Calculated properties

In$_2$GaAlO$_6$ (space group P$\bar{6}$m2), +1% equibiaxial strain in (0001) by hybrid DFT (HSE06) -> calculated E$_{gap}$ 3.13 eV
BiSb$_3$Te$_6$ (space group R3m), +4.5% equibiaxial strain in (010) by PBE+D3 -> calculated E$_{gap}$ 0.00 eV [measured: unstrained BiSb3Te6 (alloy, R-3m): band gap = 0.17 eV (FTIR absorption edge)]
Al$_5$P$_2$As$_2$Sb (space group Imm2) by DFT-PBEsol -> calculated E$_{gap}$ 0.86 eV
PbSi$_2$Ge$_3$ (space group P3m1), +2.25% equibiaxial strain in (0001) by LAK -> calculated E$_{gap}$ 0.00 eV